Simulation summary

- MgTe (space group Fm-3m): r2SCAN volume 26 Å3/atom; vs experiment: MgTe (P63mc): volume = 33.00 Å³/atom (diffraction)